According to r2SCAN, HgTe in F-43m has a cell volume per atom of 36 Å3/atom. When HgTe (F-43m) is measured, the volume is 33.85 Å³/atom (diffraction).